Simulation summary

With PET-OMat-S (machine-learned potential), we obtain for FeCoSn3Si [C2, monoclinic] a G_VRH of 55.99 GPa, a Hill Young's modulus EH of 142.3 GPa, a highest Γ-point phonon frequency of the simulation cell of 255.7 cm-1, an alloy formation enthalpy from the I422 parent compounds FeCoSn4 and FeCoSi4 of 123.2 meV/atom, a VRH Poisson's ratio of 0.271 and an isotropic aggregate VP of 4.696 km/s. With DFT-PBEsol, we obtain for CuHg2GaSe4 [I-4, tetragonal] (under +2.25% shear between [110] and [001]) an E(ε) − E(0) of 1.130 meV/atom and a τ of 0.654 GPa. With DFT-HSE06, we obtain for LaTaO4 [I41/a, tetragonal] (remark: without LO-TO splitting) a highest-frequency Γ mode without LO–TO splitting of 841 cm-1. In the lab, LaTaO4 (P21/c) shows a highest zone-centre phonon of 832 cm⁻¹ (polycrystal, 97.5% dense, infrared reflectivity fit). With DFT-PBEsol, we obtain for Cu5S4Te [R3m] a formation energy from the elements of -0.17 eV/atom. With DFT-HSE06, we obtain for Sc2InTe [R3m, rhombohedral] (remark: without LO-TO splitting) a highest-frequency Γ mode without LO–TO splitting of 237 cm-1. Calculations on La2Mn2O3Te2 [I4/mmm, tetragonal] (biaxially strained by -1.6% in the (100) plane) with PBEsol+DMFT yield a maximum dynamically screened moment of a d shell in the paramagnetic state of 4.768 μ_B and an instantaneous d-shell moment (maximum over sites) of 4.793 μ_B. With DFT-PBEsol, we obtain for YAl2GaN4 [Pm, monoclinic] a softest optical mode frequency at q = 0 (negative if unstable) of 118.3 cm-1, an ε∞ (isotropic average) of 5.832 and a mean long-wavelength refractive index of 2.415. Calculations on WCoPt [Imm2, orthorhombic] (+1% strain applied along the [010] axis) with DFT (LDA) yield a mean atomic volume of 13.3 Å³ per atom. With optB88-vdW, we obtain for AuRhO2 [P63/mmc, hexagonal] (remark: doubtful) a hole conductivity effective mass (directional harmonic mean) of 4.049 m0. Calculations on ordered Mg0.5Hg0.5O [R-3m, rhombohedral] with MS0 yield a CBM effective mass of 0.41 m0. With DFT-r2SCAN, we obtain for MoIrGeSi [P4mm, tetragonal] a volumetric mass density of 11.55 g cm⁻³, a mean distance to the closest neighbouring atom of 2.598 Å, a lattice parameter along the a axis of 3.032 Å, a lattice parameter c of 6.085 Å and a mean Mo-site bond distance (CN = 13) of 2.759 Å. With WC, we obtain for TaIr [Cmcm, orthorhombic] an average DOS within approximately ±0.2 eV of the Fermi level of 0.599 states/eV per atom and an average vF of 4.014 10⁵ m/s. Calculations on Ta3AlC2 MAX phase with DFT-r2SCAN yield a softest optical mode frequency at q = 0 (negative if unstable) of 50.18 cm-1. With DFT-PBEsol, we obtain for ScPb2NbO6 [Amm2, orthorhombic] (remark: doubtful) a CBM effective mass of 1.01 m0. Calculations on BaCdPt2O6 [Amm2, orthorhombic] with DD-r2SCANH yield a calculated energy band gap of 2.20 eV. With LDA+SOC, we obtain for LaCr2SiGeC [P4mm, tetragonal] a net magnetic moment μ of 0.19 Bohr magnetons per atom. Calculations on zircon LuVO4 (-1% strain applied along the [110] axis) with r2SCAN+D3(BJ) yield an ε∞ (isotropic average) of 4.154 and a mean long-wavelength refractive index of 2.038. With DFT-r2SCAN, we obtain for L10 NiFe (biaxially strained by +0.5% in the (110) plane) a mean atomic volume of 11.2 Å³ per atom. When unstrained NiFe (P4/mmm) is measured, the volume is 11.49 Å³/atom (diffraction). With PET-OMat-S (machine-learned potential), we obtain for Ga7NAs6 [R3m, rhombohedral] a softest optical mode frequency at q = 0 (negative if unstable) of 31.60 cm-1. Calculations on Al4SeS3H4 [P1, triclinic] with rVV10 (remark: doubtful) yield a CBM effective mass of 0.80 m0. Calculations on LaZrAs2 [R-3m, rhombohedral] with DFT-HSE06 yield an average DOS within approximately ±0.2 eV of the Fermi level of 0.371 states/eV per atom and an average vF of 6.624 10⁵ m/s. Calculations on ordered Bi2S2.5Te0.5 [C2/m, monoclinic] with TM yield a formation energy from the elements of -0.32 eV/atom. Calculations on CoNiZn2 [P4/mmm, tetragonal] with DFT-HSE06 yield a net magnetic moment μ of 0.39 Bohr magnetons per atom. With DFT-r2SCAN, we obtain for Ba3B2Hf3O12 [P-62m, hexagonal] a softest optical mode frequency at q = 0 (negative if unstable) of 59.69 cm-1, an ε∞ (isotropic average) of 3.648, a mean long-wavelength refractive index of 1.910 and a birefringence n∥ − n⊥ relative to the optic axis of 0.042.